Within PBE+D3(BJ), In3AlN4 in No. 156 is found to have a formation energy of -0.29 eV per atom. the Zn2SeTe(11-20) surface in No. 156 (film thickness 4.1 Å) was studied in LDA, where its calculated smallest direct gap equals 2.688 eV. In experiments on bulk ZnSe0.5Te0.5 (alloy, F-43m), the band gap is 2.12 eV. Within SCAN, the neutral point defect Ta_Zr in TaZrN2 in No. 187 (relative to the pure elements, supercell of 36 atoms) (remark: doubtful: it includes the strain energy of another functional's geometry) is found to have a formation energy of 1.53 eV. Within MACE-MPA-0+D3(BJ) (machine-learned potential), PtZrSi in No. 62 is found to have a formation energy of -1.24 eV per atom. The (001) face of galena (PbS) in No. 225 (film thickness 17.7 Å) was studied in HSE06, where its calculated smallest direct gap equals 1.489 eV. When bulk PbS (rocksalt, Fm-3m) is measured, the smallest direct gap is 0.41 eV (300 K). InNa in No. 221 was studied in PBE, where its lattice constant a equals 3.793 Å, its density equals 4.194 g/cm³, its mean distance to the nearest neighbour equals 3.285 Å and its shortest distance between two atoms equals 3.285 Å. When InNa (B32, Fd-3m) is measured, the density is 4.7 g/cm³. NiCo2Fe3 in No. 164 was studied in r²SCAN+rVV10, where its calculated band gap equals 0.00 eV. Within r2SCAN, CuSrSb in No. 194 is found to have a lattice constant a of 4.509 Å and a lattice constant c of 8.895 Å. Experimentally, it has a = 4.52, c = 8.81 Å (single crystal, single-crystal X-ray photographs). The point defect Bi_Se (next to 2 Mo and 1 W) in MoWSe4 in No. 59 (dopant: Bi, 12.5%) was studied in rev-vdW-DF2, where its calculated gap between filled and empty levels equals 0.000 eV. Within revPBE, rutile VO2 is found to have a net magnetic moment of 0.33 μB per atom. Ga2NiS4 in No. 164 was studied in vdW-DF-cx (remark: doubtful: the smearing may have much effect on the result), where its net magnetic moment equals 0.21 μB per atom. A sheet of B6C3Se2S was studied in PBEsol, where its mean distance to the nearest neighbour equals 1.722 Å, its height between the outermost atoms equals 2.833 Å, its lattice constant a equals 5.036 Å, its mean distance from Se to its 3 nearest neighbours equals 2.014 Å and its mean distance from S to its 3 nearest neighbours equals 1.850 Å. Within PBEsol, CdSeO3 in Pnma is found to have a lattice constant a of 6.285 Å, a lattice constant b of 8.082 Å and a lattice constant c of 5.320 Å. When CdSeO3 (Pnma) is measured, a = 6.277, b = 8.085, c = 5.294 Å (298 K, diffraction, on the paper's own axes). The neutral point defect W_S in a sheet of WS2 (36-atom simulation cell, W-rich chemical potentials) was studied in SevenNet-l3i5 (machine-learned potential), where its formation energy equals 3.82 eV. Within r2SCAN, Zr6CN5 in No. 164 is found to have a lattice constant a of 3.263 Å and a lattice constant c of 15.95 Å. Within PBE+D3(BJ), the neutral point defect v_Lu in spinel CdLu2S4 (cell size N_atoms = 28) (remark: doubtful: the moment doesn't fit the electron count, so bands are partly filled on this k-mesh) is found to have a net spin moment of the cell of 2.222 μB and a largest spin moment on one atom of 0.273 μB. Within HSE06, a 2D sheet of PtTeSe (remark: doubtful) is found to have an electron affinity of 3.69 eV. A (11-20) slab of Cd2Th (≈8 Å thick, Th → La substitution at the outermost Th sites) was studied in PBEsol, where its work function equals 3.69 eV. Within r2SCAN, L10 CuNi in P4/mmm (remark: doubtful) is found to have a density of states within about 0.4 eV of the Fermi level of 1.039 states/eV per atom. A 2D sheet of BiSn2Sb3Te8 in No. 8 (2L) was studied in HSE06@PBE, where its ionization potential equals 4.77 eV. Within SevenNet-0 (machine-learned potential), the (001) surface of orthorhombic MnP in Pnma (5.8 Å film) is found to have a surface energy of 1.47 J/m². Within rev-vdW-DF2, CdCl2-type CoCl2 in No. 166 is found to have a volume of 19.9 Å³ per atom. When CoCl2 (R-3m) is measured, the volume is 21.09 Å³/atom (diffraction). Within PBE, β-Ge3N4 in No. 176 (remark: doubtful: it includes the strain energy of another functional's geometry) is found to have a formation energy of 0.02 eV per atom. In the lab, Ge3N4 (phase not stated) shows a formation enthalpy of -61.9 kJ/mol (298 K). Within PBE, a neutral Al vacancy (next to 8 Al, 2 Nb and 2 Ti) in TiNbAl6 in C2/m (24-atom cell, from the pure elements) is found to have a formation energy of 2.36 eV.